First-principles data

HSE06 run on A15 Nb3Al, uniaxial strain ∥ [001]: -0.5% finished: volume per atom = 17 Å³/atom
r2SCAN run on Hf3RhFe2Al3 [P-62m, hexagonal] finished: volume per atom = 16 Å³/atom
PBEsol run on RbLaO2 [R-3m] finished: volume per atom = 19 Å³/atom; vs measured: volume 19.82 Å³/atom (diffraction)
PBEsol run on ScIr2Hf [Fm-3m, cubic] finished: volume per atom = 17 Å³/atom